Computed values

Crystal & Space group & Case & Method & Remark & Result & experiment \\
\hline
AlInPAs & R3m, no. 160 & sheared by +6.75% between the [1-100] and [0001] axes & HSE06+D3(BJ) & - & calculated band gap 1.33 eV & - \\
SnGeSi2O8 & P321 & P321 order with 0% unlike pairs & HSE06@PBE & - & calculated band gap 4.14 eV & - \\
Fe & Im-3m & spins ferromagnetic & rSCAN & - & density of states within about 0.4 eV of the Fermi level 0.608 states/eV per atom; spin polarisation near the Fermi level -58.61 %; largest spin moment on one atom 2.737 μB & Fe (α, Im-3m): ordered moment 2.175 μB (for Fe, 300 K, spin moment) \\
Ta3SbO10 & Pm, no. 6 & - & HSE06@PBE & - & calculated smallest direct gap 3.183 eV & - \\
PbIn2ZrO6 & R32 & - & PBE & - & mean electron mass 0.91 m_e & - \\
Li7HfO6 & R3 & - & SevenNet-0 (machine-learned potential) & - & bulk modulus 77 GPa & - \\
BaTaO3 & Pm-3m & - & PBE & doubtful: it includes the strain energy of another functional's geometry & energy of formation -2.83 eV/atom & - \\
HgPtO2 & P21/c, no. 14 & +1% uniaxial strain parallel to [010] & PBEsol & - & calculated band gap 0.35 eV & - \\
Al2GaIn2P5 & Cm, no. 8 & (001)-plane biaxial strain: -3%, cell clamped out of plane & PBE & - & calculated smallest direct gap 1.784 eV & - \\
Mo2W2TaC5 & P3m1, no. 156 & - & PET-OMat-S (machine-learned potential) & - & volume 10.7 Å³/atom & - \\
GaInPAs & Cm, no. 8 & -0.75% uniaxial strain parallel to [010] & PBEsol & - & energy relative to the unstrained cell 0.442 meV/atom; uniaxial stress, positive in tension -0.739 GPa & - \\
GeZr2O6 & Immm, no. 71 & - & PBE & - & mean electron mass 0.54 m_e & - \\
wurtzite ZnS & - & B4-type starting model & PET-MAD-S 1.6 (machine-learned potential) & - & volume 19.6 Å³/atom & volume 19.81 Å³/atom (diffraction) \\
tetragonal PbO & - & +0.75% (001) biaxial strain & rev-vdW-DF2 & - & mean electron mass 0.32 m_e & - \\
MgZn2O3 & I-4m2 & -2.4% biaxial strain in the (001) plane & revPBE & - & volume 12.4 Å³/atom & - \\
MoSi2C3 & Imm2, no. 44 & -1.5% uniaxial strain parallel to [100] & r²SCAN & - & calculated band gap 0.00 eV & - \\
CoIn2F4 & I4/mmm, no. 139 & - & LDA & - & density of states within about 0.2 eV of the Fermi level 0.671 states/eV per atom; spin polarisation near the Fermi level -98.50 %; largest spin moment on one atom 2.638 μB & - \\
SnGe & P63/mmc, no. 194 & - & PBE & - & lattice constant a 4.100 Å; lattice constant c 6.903 Å; density 6.322 g/cm³; mean distance to the nearest neighbour 2.930 Å & - \\
L12 AlFe3 & Pm-3m, no. 221 & AFM stacking of FM (111) layers & PBEsol & - & net moment 0.00 μB/atom & AlFe3 (Fm-3m): saturation moment per atom 1.3 μB \\
CoGe2 & Cmce & at 4 GPa & PBEsol & - & density of states within about 0.4 eV of the Fermi level 0.390 states/eV per atom & - \\
Mo3IrO8 & R-3 & - & PBE & - & lattice constant a 7.055 Å; lattice constant c 8.639 Å; density 8.136 g/cm³; mean distance to the nearest neighbour 2.034 Å; shortest distance from Mo to its first shell of neighbours 2.031 Å; longest distance from Mo to its first shell of neighbours 2.040 Å & - \\
Sn5In2 & C2/m, no. 12 & - & RPBE & - & density of states within about 0.2 eV of the Fermi level 0.513 states/eV per atom & - \\
LaB12Pb & P4/mmm & -2% biaxial strain in the (001) plane & PBE & - & density of states within about 0.4 eV of the Fermi level 0.077 states/eV per atom & - \\
GaIn2Te2Se & P3m1, no. 156 & -1.5% (0001) biaxial strain & PBEsol & doubtful & energy relative to the unstrained cell 2.616 meV/atom & - \\
Mo3HfS8 & P-6m2 & - & rev-vdW-DF2 & - & energy of formation -1.10 eV/atom & - \\
Zn5CdO6 & Pmm2, no. 25 & +2.4% (001) biaxial strain & PBE & - & calculated band gap 0.29 eV & - \\
NbTaV2O8 & Imm2, no. 44 & -0.8% uniaxial strain parallel to [010] & PET-OMat-S (machine-learned potential) & - & volume 11.5 Å³/atom & - \\
Sn4Se5S3 & Cm, no. 8 & -2% (010) biaxial strain & r²SCAN & - & calculated smallest direct gap 0.781 eV & - \\
VZrTe8 & P422, no. 89 & - & PBE & doubtful: it includes the strain energy of another functional's geometry & energy of formation -0.35 eV/atom & - \\
Ta2Nb3C5 & Immm & -1.5% uniaxial strain along [100] & r²SCAN & - & volume 11.1 Å³/atom & - \\
PtRuBe2 & P4/mmm, no. 123 & P = 4 GPa & CHGNet 0.3.0 (machine-learned potential) & - & lowest optical phonon at the zone centre (negative if imaginary) 63.64 cm⁻¹ & - \\
Cd3SSeTe & Imm2, no. 44 & - & PBE & - & energy of formation -0.55 eV/atom & - \\